formula; space group; case; functional; remark; maximum zone-center phonon frequency (no LO-TO splitting) [1/cm]; observed
rhombohedral Sb2Te3; R-3m, rhombohedral; (0001) in-plane biaxial strain of +2%; optB88-vdW; without LO-TO splitting; 149; unstrained Sb2Te3 (rhombohedral layered tetradymite type, R-3m): highest zone-centre phonon = 165.3 cm⁻¹ (single crystal, 300 K, Raman spectroscopy)
hexagonal Be4CuAs3; P-6m2, hexagonal; -; PET-OMat-S (machine-learned potential); without LO-TO splitting; 440; -
A-type Gd2O3; -; uniaxial strain ε = -1.5% along [1-100]; SevenNet-0 (machine-learned potential); without LO-TO splitting; 455; unstrained Gd2O3 (Ia-3): highest zone-centre phonon = 569 cm⁻¹ (powder, Raman)
C1b SnMnAu; -; -; PET-OMat-S (machine-learned potential); without LO-TO splitting; 152; -
cubic NbVNa2O6; Fm-3m, cubic; -; MACE-MPA-0 (machine-learned potential); without LO-TO splitting; 890; -
orthorhombic TiGeO4; Cmmm, orthorhombic; (100)-plane biaxial strain: +2%, cell clamped out of plane; GGA-PBE; without LO-TO splitting; 727; -
orthorhombic PbAu4SiSb4; Amm2, orthorhombic; -; MACE-MPA-0 (machine-learned potential); without LO-TO splitting; 358; -
Ti2ZnSn; Pmmm; -; r²SCAN+rVV10; without LO-TO splitting; 275; -
In2GaP3; Cmc21; -; PET-OMat-S+D3(BJ) (machine-learned potential); without LO-TO splitting; 362; -
tetragonal HgCdTe2; P-4m2, tetragonal; -; SevenNet-0+D3(BJ) (machine-learned potential); without LO-TO splitting; 145; -
orthorhombic SnO2; C2221, orthorhombic; cell parameters taken from TiO2; GGA-PBE; without LO-TO splitting; 885; unstrained SnO2 (rutile, P42/mnm): highest zone-centre phonon = 776 cm⁻¹ (B2g Raman)
BiSbI6; -; 2D sheet, ε_biax = +1.6% in plane; r²SCAN; without LO-TO splitting; 161; -